DFT results

Compound  Space group  System  lab value  Method  Remark  Result
SiB6  Pm-3m  -  SiB6 (phase not stated): formation enthalpy = -122 kJ/mol, or -0.181 eV/atom  HSEsol  -  E_f 0.5 eV per atom
FeTi  Pm3̄m  -  -  AM05  -  K0 210 GPa
LiO₄Ti₂ spinel  -  -  volume = 10.55 Å³/atom (diffraction)  optB88-vdW  -  volume per atom 11 Å³/atom
α-PdTi  -  -  -  SCAN  in its own antiferromagnetic order  net spin moment 0.0 Bohr magnetons per atom
LuNi  Pnma  geometry optimized with r2SCAN  formation enthalpy = -95 kJ/mol (give or take 0.023, by high-temperature direct synthesis calorimetry)  RPA  -  E_f -0.4 eV per atom
Li2WO4  R-3  -  volume = 13.61 Å³/atom (diffraction)  revPBE+D3  -  volume per atom 14 Å³/atom
lead monoxide  P4/nmm  -  band gap = 1.8 eV (tetragonal alpha-PbO (litharge), single crystal, reflectivity)  GGA-PBEsol  -  calculated band gap 1.2 eV
3R-copper(I) ferrite  -  -  ordered moment = 4.4 μB (for Fe, by neutron diffraction)  B3LYP  -  μ_spin(Fe) 3.99 Bohr magnetons
Cr3Si-type triniobium aluminide  -  -  formation enthalpy = -77 kJ/mol (powder, 298 K, Knudsen effusion vapour pressure)  OFR2  -  E_f -0.2 eV per atom
SiS2-type beryllium dichloride  -  -  a = 5.285, b = 9.807, c = 5.227 Å (diffraction, on the paper's own axes)  LDA  -  unit cell dimension a 5.030 Å; cell parameter along the b axis 9.402 Å; c-axis lattice parameter 5.127 Å
BST 50/50  Fm3̄m  -  -  AM05  -  unit cell dimension a 7.876 Å
zero-dimensional perovskite tetracesium lead hexabromide  R3̄c  -  a = 13.719, c = 17.308 Å (trigonal zero-dimensional halide, powder, 298 K, hexagonal setting, synchrotron XRD)  GGA-PBE  -  unit cell dimension a 14.065 Å; c-axis lattice parameter 17.563 Å
potassium triborate  P2₁/c  -  -  BLYP  -  volume per atom 13 Å³/atom
zirconium trisulphide  P2₁/m  -  highest zone-centre phonon = 527 cm⁻¹ (298 K, Ag mode, Raman)  PBEsol, harmonic, on the crystal relaxed again in that  without LO-TO splitting  maximum zone-center phonon frequency (no LO-TO splitting) 514 cm^-1
zinc-blende cuprous bromide  -  geometry optimized with r2SCAN  band gap = 3.05 eV (zinc blende, 298 K)  DD-RSH-CAM with spin-orbit coupling  -  calculated band gap 3.7 eV
zinc-blende BP  F-43m  -  a = 4.538 Å (zincblende, 298 K)  rVV10  -  unit cell dimension a 4.566 Å
chalcopyrite cadmium germanium diarsenide  -  -  formation enthalpy = -64.8 kJ/mol  revTPSS  -  E_f 0.0 eV per atom
Ca4Al6WO16  I-43m  -  -  LDA  -  rigidity modulus μ of the isotropic aggregate 33.4 GPa; E_iso 89.5 GPa; effective isotropic Poisson ratio 0.338; elastic stiffness c11 114 GPa; elastic stiffness c12 81.0 GPa; elastic stiffness c13 81.0 GPa
rock-salt cerium monosulfide  -  -  -  r²SCAN+D3  -  elastic stiffness c33 208 GPa; elastic stiffness c44 26.7 GPa; elastic stiffness c66 26.7 GPa
Cs3Sb2Br9  P-3m1  -  a = 7.896, c = 9.699 Å (trigonal layered halide perovskite, synchrotron powder XRD)  revPBE+D3  -  unit cell dimension a 7.961 Å; c-axis lattice parameter 9.803 Å
Pd₂SnZr  Fm3̄m  -  a = 6.561 Å (cubic MnCu2Al-type full Heusler, 300 K, powder XRD)  BLYP  -  unit cell dimension a 6.752 Å
cadmium(II) chloride  R3̄m  -  volume = 24.94 Å³/atom (diffraction)  MS2  -  volume per atom 27 Å³/atom
cerium dialuminide  Fd3̄m  -  ordered moment = 0.89 μB (for Ce, maximum value in modulated-moment structure)  revPBE+D3  -  μ_spin(Ce) 0.67 Bohr magnetons
Se₄Sn₂Sr  Fdd2  -  -  vdW-DF2  -  calculated direct band gap 0.90 eV
Gd3Ga5O12  Ia-3d  -  longitudinal speed of sound = 6.4 km/s (garnet, single crystal, 293 K, Hill average of single-crystal constants, adiabatic, ultrasonic pulse), transverse speed of sound = 3.528 km/s (garnet, single crystal, 293 K, Hill average of single-crystal constants, adiabatic, ultrasonic pulse), Debye temperature = 520 K  r²SCAN  -  longitudinal sound speed cl 6.38 km/s; transverse sound velocity vt 3.49 km/s; T_Debye 508 K
InPd₂Zr  Fm3̄m  -  -  RPBE  -  E_f -0.7 eV per atom
B2 MgY  Pm3̄m  -  a = 3.81 Å (diffraction)  HSE06+D3  -  unit cell dimension a 3.738 Å
HoRh  Pm-3m  -  -  HSE  4f moments left out  net spin moment 0.0 Bohr magnetons per atom
CdS₄Sc₂ thiospinel  -  -  a = 10.726 Å (experimental value from ICSD)  r²SCAN  -  unit cell dimension a 10.774 Å
K2Te  Fm-3m  -  -  BEEF-vdW  -  E_f -1.1 eV per atom
zinc-blende gallium(III) arsenide  -  -  highest zone-centre phonon = 268.2 cm⁻¹ (far-infrared ellipsometry)  PET-MAD, harmonic, on a structure that the potential relaxed and DFT didn't  without LO-TO splitting  maximum zone-center phonon frequency (no LO-TO splitting) 259 cm^-1
La2S3  Pnma  -  Debye temperature = 317 K (α)  optB88-vdW  -  longitudinal sound speed cl 4.92 km/s; transverse sound velocity vt 2.65 km/s; T_Debye 300 K